formula, space group, system, experiment, method, result
SrB2F8, C2/m, "Al substituting for B, 1 in 8", -, DD-r²SCANH, computed largest spacing between adjacent energy levels near the Fermi level 14.42 eV; computed electronic gap between occupied and empty levels 14.42 eV
rhombohedral magnesium indium tin oxide (MgIn₂SnO₆), R3, -, -, DSH, computed largest spacing between adjacent energy levels near the Fermi level 4.403 eV; computed electronic gap between occupied and empty levels 4.403 eV
monoclinic barium scandium oxide (Ba₂Sc₂O₅), Cm, -, -, evGW@r²SCAN, computed largest spacing between adjacent energy levels near the Fermi level 4.468 eV; computed electronic gap between occupied and empty levels 4.468 eV
rutile TiO₂, -, -, "band gap 3.0 eV (rutile, direct)", HSE12, computed largest spacing between adjacent energy levels near the Fermi level 3.964 eV; computed electronic gap between occupied and empty levels 3.964 eV
monoclinic Sr₂SiS₄, P2₁/m, "I_S (site 2 of 3), 1/16 substitution", "Sr2SiS4 (P21/m): optical gap 4.35 eV (roughly, the onset of absorption, at an unstated temperature, by diffuse reflectance, on a powder)", HSE06, computed largest spacing between adjacent energy levels near the Fermi level 1.685 eV; computed electronic gap between occupied and empty levels 1.431 eV; total spin moment m_s of the cell 1 Bohr magnetons; largest atomic spin magnetic moment 0.224 Bohr magnetons
monoclinic Ga₃Al₂P₄Sb, Cm, "Mg_Al (next to 4 P), 1/6 substitution", -, LDA, computed largest spacing between adjacent energy levels near the Fermi level 0.708 eV; computed electronic gap between occupied and empty levels 0.000 eV
cubic francium lanthanum silver bromide (Fr₂LaAgBr₆), Fm3̄m, "neutral Brᵢ, supercell of 40 atoms", -, r²SCAN+D3(BJ), computed largest spacing between adjacent energy levels near the Fermi level 3.424 eV; computed electronic gap between occupied and empty levels 0.000 eV
hexagonal Bi₂Si₃O₉, P6₃/m, -, -, PBE0, computed largest spacing between adjacent energy levels near the Fermi level 5.819 eV; computed electronic gap between occupied and empty levels 5.819 eV